Calculated properties

## wurtzite SiGe (P6_3mc), under uniaxial strain of -0.75% in the [1-100] direction
PET-MAD-S 1.6 (machine-learned potential) results
lowest optical phonon frequency at Γ (imaginary shown as negative): 81.96 1/cm

## RuRhCo (Imm2)
PBE results
D_calc: 11.31 g/cm³
mean nearest-neighbour distance: 2.582 angstrom
lattice constant a: 2.660 angstrom
lattice parameter b: 3.678 angstrom
unit-cell edge length c: 7.890 angstrom
average nearest-neighbor distance at the 12-coordinate Rh site: 2.636 angstrom

## KPbAs (P6_3/mmc), cell parameters taken from KHgAs
PBEsol results
density of states N(E) averaged over approximately E_F ± 0.2 eV: 0.491 states/eV per atom

## iron(III) chloride (FeCl3) (Pm-3m), 2 GPa
PBEsol results
atomic volume: 24.8 Å³/atom
experimental value: FeCl3 (R-3) at ambient pressure: volume = 23.12 Å³/atom (diffraction)

## Hf3ZrTi2N6 (Pm), ε_biax = -1.5% in the (001) plane
RPBE results
density of states N(E) averaged over approximately E_F ± 0.4 eV: 0.358 states/eV per atom

## NbWAl10 (P312), ε_biax = +1.5% in the (0001) plane
LDA results
remark: doubtful
density of states N(E) averaged over approximately E_F ± 0.4 eV: 0.313 states/eV per atom

## Bi4S3Te3 (R3m), +3% biaxial strain in the (001) plane
PBE+D3(BJ) results
atomic volume: 29.9 Å³/atom

## Bi2FeAlO6 (P4/mmm), 6 GPa
SevenNet-l3i5 (machine-learned potential) results
atomic volume: 11.0 Å³/atom

## CaSrTi2O6 (P4/mmm)
PBE results
calculated lowest direct bandgap: 2.091 eV

## Bi2Te2S, two-dimensional crystal
HSE06 results
calculated bandgap energy: 1.47 eV

## tin(IV) sulfide (SnS2), two-dimensional crystal
PBEsol results
remark: without LO-TO splitting
ω_max(Γ): 354 1/cm

## Cu5NiSn2 (Pmm2), under uniaxial strain of +1.2% in the [001] direction
r2SCAN results
first-shell Cu bond distance (max.): 3.016 angstrom
mean ε_trans: -0.392 %

## magnesium silicon nitride (MgSiN2) (R3m), ε_biax = +3% in the (0001) plane
AM05 results
electron effective mass: 0.23 m_0

## Pb4Sb2O (I4/mmm)
PBEsol results
formation enthalpy: -0.24 eV atom⁻¹

## MgCu2-type BaPd2
PET-OMat-S (machine-learned potential) results
remark: without LO-TO splitting
ω_max(Γ): 166 1/cm

## HfSnNbS6 (P3m1)
r2SCAN results
calculated bandgap energy: 0.00 eV